{"compound": "Fe3Te8", "space_group": "R-3, No. 148", "system": "vanadium replacing Fe, 1 in 9", "method": "HSE12", "net spin moment of the cell [μB]": 13, "largest spin moment on one atom [μB]": 2.559}
{"compound": "Sr2Cu4GeP3", "space_group": "P-4m2, No. 115", "system": "Sb replacing P (4-fold site), 1 in 12", "method": "r2SCAN+D3(BJ)-ATM", "density of states within about 0.4 eV of the Fermi level [states/eV per atom]": 0.285}
{"compound": "ordered HfS1.5Se0.5", "system": "neutral S-site vacancy (site 3 of 6) in a sheet, 36-atom cell, from the pure elements", "method": "DFT (PBEsol)", "remark": "doubtful", "formation energy [eV]": 3.39}
{"compound": "SrPt4B", "space_group": "P6/mmm", "system": "neutral Pt vacancy (6-fold site), 36-atom cell", "method": "BLYP", "density of states within about 0.4 eV of the Fermi level [states/eV per atom]": 0.471}
{"compound": "Sr2HfS4", "space_group": "Pbam, No. 55", "method": "HSE06 hybrid DFT", "calculated smallest direct gap [eV]": 2.438}
{"compound": "PtZnCo7", "space_group": "Imm2, No. 44", "method": "r2SCAN meta-GGA", "density of states within about 0.4 eV of the Fermi level [states/eV per atom]": 0.787, "spin polarisation near the Fermi level [%]": -68.13, "largest spin moment on one atom [μB]": 1.880}
{"compound": "TaSi7C8", "space_group": "R3m", "system": "N substituting for C (site 7 of 8), 12.5% N", "method": "r2SCAN meta-GGA", "density of states within about 0.4 eV of the Fermi level [states/eV per atom]": 0.106}
{"compound": "La3InO3", "space_group": "C2/m", "system": "neutral In vacancy, 28-atom cell", "method": "BEEF-vdW", "remark": "doubtful", "density of states within about 0.4 eV of the Fermi level [states/eV per atom]": 0.330}
{"compound": "γ-indium(II) selenide", "space_group": "R3m, No. 160", "system": "Lu replacing In (site 1 of 2), 1 in 14", "method": "r2SCAN+D3(BJ)", "lattice constant a [Å]": 4.039, "lattice constant c [Å]": 25.50, "mean distance from the doped site to its 4 nearest neighbours [Å]": 2.751, "change in volume per atom [%]": 1.229}
{"compound": "CuInAl4O8", "space_group": "F-43m, No. 216", "system": "neutral Cu-on-In antisite, 56-atom cell", "method": "PBEsol+SOC", "net spin moment of the cell [μB]": 1.95, "largest spin moment on one atom [μB]": 0.357, "largest orbital moment on one atom, in size [μB]": 0.139}
{"compound": "CdZn2SSe2", "space_group": "I-4m2", "system": "(100) surface, 6.0 Å film", "method": "r2SCAN+D4", "electron affinity [eV]": 3.72}
{"compound": "Nb2WSe2Te4", "space_group": "P3m1, No. 156", "system": "neutral Se-site vacancy (site 2 of 2), 36-atom cell, from the pure elements", "method": "rVV10", "formation energy [eV]": 3.61}
{"compound": "Y4SiSbTe2", "space_group": "P2/m, No. 10", "system": "neutral Te-site vacancy (site 1 of 2), 32-atom cell, from the pure elements", "method": "DFT (PBEsol)", "formation energy [eV]": 3.79}
{"compound": "In5GaNP4As", "space_group": "R3, No. 146", "method": "HSE06 hybrid DFT", "calculated band gap [eV]": 0.79}
{"compound": "YRu2CP", "space_group": "Cmcm, No. 63", "system": "(100) surface plane, 7.5 Å film", "method": "HSE06 hybrid DFT", "calculated band gap [eV]": 0.00}
{"compound": "chalcopyrite magnesium silicon diphosphide", "system": "Be replacing Mg, 1 in 10", "experiment": "undoped MgSiP2 (chalcopyrite, I-42d): band gap = 2.34 eV (UV-vis-NIR transmittance)", "method": "r2SCAN meta-GGA", "calculated widest gap near the Fermi level [eV]": 1.643, "calculated gap between filled and empty levels [eV]": 1.643}
{"compound": "ordered In0.8Ga0.2Te0.6Se0.4", "space_group": "R-3m, No. 166", "system": "(11-20) surface plane, 8.4 Å film", "method": "r2SCAN meta-GGA", "mean distance to the nearest neighbour [Å]": 2.783, "distance between the film's outermost nuclei [Å]": 7.062, "shortest distance between two atoms [Å]": 2.680}
{"compound": "ordered Rb0.5K0.5N2", "space_group": "C2/m, No. 12", "system": "(010) surface plane, 8.9 Å film", "method": "HSE06 hybrid DFT", "calculated band gap [eV]": 0.00}
{"compound": "Nb2B3", "space_group": "Cmcm, No. 63", "method": "optB88-vdW", "density of states within about 0.4 eV of the Fermi level [states/eV per atom]": 0.291}
{"compound": "BeCd3S2Te2", "space_group": "R3m, No. 160", "system": "(11-20) surface plane, 6.3 Å film", "method": "SevenNet-l3i5 (machine-learned potential)", "surface energy [J/m²]": 0.23}
{"compound": "Cs4HBr3", "space_group": "Cmmm, No. 65", "method": "DFT (PBEsol)", "bulk modulus [GPa]": 11}
{"compound": "ordered In0.875Ga0.125As", "space_group": "I-4m2, No. 119", "system": "Al replacing In (site 3 of 3), 1 in 14", "method": "DFT (PBEsol)", "substitution energy [eV]": -0.49}
{"compound": "NbVC", "space_group": "C2/m, No. 12", "system": "(010) surface plane, 4.5 Å film", "method": "r2SCAN meta-GGA", "surface energy [J/m²]": 3.01}
{"compound": "LiLa2FeO6", "space_group": "R-3", "method": "PBEsol+DMFT", "remark": "not the ground state", "largest lasting moment of a d shell in the paramagnet [μB]": 2.819, "largest instantaneous moment of a d shell [μB]": 3.089}
{"compound": "NiHfAs2", "space_group": "Pnma, No. 62", "method": "r2SCAN meta-GGA", "lattice constant a [Å]": 5.648, "lattice constant b [Å]": 3.612, "lattice constant c [Å]": 13.02, "density [g/cm³]": 9.678, "mean distance to the nearest neighbour [Å]": 2.464, "shortest distance between two atoms [Å]": 2.380}
{"compound": "Ba2PtAs2", "space_group": "C2/m, No. 12", "method": "rev-vdW-DF2", "density of states within about 0.4 eV of the Fermi level [states/eV per atom]": 0.451}
{"compound": "UMo2O6", "space_group": "C2/m, No. 12", "method": "DFT (PBEsol)", "mean distance from Mo to its 6 nearest neighbours [Å]": 2.029}
{"compound": "WPt3Cu2", "space_group": "P4/mmm, No. 123", "system": "(110) surface plane, 3.9 Å film", "method": "DFT (PBEsol)", "density of states within about 0.2 eV of the Fermi level [states/eV per atom]": 0.846}
{"compound": "Ba3Pt4Sn4", "space_group": "I-42m, No. 121", "system": "Sr replacing Ba, 1 in 9", "method": "HSE06 hybrid DFT", "density of states within about 0.4 eV of the Fermi level [states/eV per atom]": 0.526}
{"compound": "HfSi2C3", "space_group": "Imm2, No. 44", "method": "r2SCAN+D3(BJ)", "electron effective mass [electron masses]": 0.32}
{"compound": "Cs2SnZn2Te4", "space_group": "C2/m, No. 12", "system": "(010) surface plane, 4.5 Å film", "method": "HSE06 hybrid DFT", "ionization energy [eV]": 4.62}
{"compound": "Mg4IrPtIn2", "space_group": "P-6m2, No. 187", "method": "r2SCAN meta-GGA", "formation energy [eV per atom]": -0.49}